DFT-LDA predicts that graphite (C) in P63/mmc (ε_biax = -2.4% in the (0001) plane) has a theoretical electronic band gap of 0.0 eV. Measurements on unstrained C (graphite, P63/mmc) find a band gap of 0.0 eV (0 K). GGA-PBE gives rock-salt ErSb in Fm-3m (-1% biaxial strain in the (111) plane) a volume of 30 Å³/atom. Measurements on unstrained ErSb (Fm-3m) find a volume of 28.46 Å³/atom (diffraction). PET-OMat-S (machine-learned potential) gives hcp Ni in P63/mmc a θD from elastic constants of 442.1 K. Measurements on Ni (fcc, Fm-3m) find a Debye temperature of 450 K. r²SCAN gives monoclinic VCuBr2F in P2/m (under 2.5 GPa) a largest on-site spin moment of 2.647 μ_B. HSE06@PBE predicts that monoclinic B4N3P in Cm (ε_biax = -0.75% in the (001) plane) has a theoretical direct gap Eg,dir of 2.820 eV. PET-MAD-S 1.6 (machine-learned potential) gives tetragonal ordered Ta0.5Nb0.5S4 in P422 a wavenumber of the lowest-lying optical phonon at the Brillouin zone centre (negative if imaginary) of 80.39 cm-1. MACE-MPA-0 (machine-learned potential) predicts that tetragonal Mn2Au in I4/mmm (remark: not the ground state) has a volume of 15 Å³/atom. Experiment gives it a volume of 15.76 Å³/atom (diffraction). GGA-PBE predicts that orthorhombic ordered MnP0.5As0.5 in Pmc21 (ε_biax = +0.75% in the (001) plane) has a volume of 13 Å³/atom.